{"formula": "C2Cl16Si6", "sg": "P-1", "case": "external pressure of 3 GPa", "xc": "HSE06+D3", "lattice constant a [Å]": 8.154, "b [Å]": 8.540, "lattice parameter c [Å]": 8.688, "ρ [g/cc]": 2.441, "average nearest-neighbor distance [Å]": 1.971, "shortest bond length from Si to its first coordination sphere [Å]": 1.884}
{"formula": "ordered AlAs0.375Sb0.625", "sg": "R3m", "case": "external pressure of 4 GPa", "xc": "HSE06", "lattice constant a [Å]": 4.152, "lattice parameter c [Å]": 81.54, "ρ [g/cc]": 4.294, "average nearest-neighbor distance [Å]": 2.516, "shortest bond length from Sb to its first coordination sphere [Å]": 2.578, "maximum distance from Sb to its first-shell neighbors [Å]": 2.615}
{"formula": "C10H10Cl2CdN6O2", "sg": "P-1", "case": "biaxially strained by +2.4% in the (001) plane", "xc": "HSE06+D3", "lattice constant a [Å]": 3.838, "b [Å]": 6.640, "lattice parameter c [Å]": 14.05, "ρ [g/cc]": 2.040, "average nearest-neighbor distance [Å]": 1.277, "shortest bond length from H to its first coordination sphere [Å]": 1.008}
{"formula": "PtTa2", "sg": "I4/mmm", "xc": "r2SCAN", "lattice constant a [Å]": 2.825, "lattice parameter c [Å]": 12.72, "ρ [g/cc]": 18.22, "average nearest-neighbor distance [Å]": 2.825}
{"formula": "Rb3NaAg2Bi2", "sg": "Pm", "xc": "PBEsol", "lattice constant a [Å]": 6.579, "b [Å]": 6.253, "lattice parameter c [Å]": 7.140, "ρ [g/cc]": 5.319, "average nearest-neighbor distance [Å]": 3.188, "angle between the a and c axes of the conventional cell [°]": 103.9}
{"formula": "Mo5Ta3", "sg": "Imm2", "xc": "r2SCAN", "lattice constant a [Å]": 3.204, "b [Å]": 4.522, "lattice parameter c [Å]": 18.16, "ρ [g/cc]": 12.91, "average nearest-neighbor distance [Å]": 2.738, "shortest bond length from Ta to its first coordination sphere [Å]": 2.723}
{"formula": "KFeSe2", "sg": "C2/c", "case": "+0.75% biaxial strain in the (001) plane", "xc": "r2SCAN", "lattice constant a [Å]": 7.403, "b [Å]": 11.86, "lattice parameter c [Å]": 5.649, "ρ [g/cc]": 3.701, "average nearest-neighbor distance [Å]": 2.621, "shortest bond length from K to its first coordination sphere [Å]": 3.416}
{"formula": "C4H4O2", "sg": "P21", "case": "external pressure of 0.5 GPa", "experiment": "C4H4O2 (P21): a = 3.942, b = 7.11, c = 7.878 Å (single crystal, 298 K, single-crystal X-ray diffraction, on the paper's own axes)", "xc": "HSE06+D3", "lattice constant a [Å]": 3.761, "b [Å]": 6.987, "lattice parameter c [Å]": 7.585, "ρ [g/cc]": 1.430, "average nearest-neighbor distance [Å]": 1.124, "shortest bond length from O to its first coordination sphere [Å]": 1.009}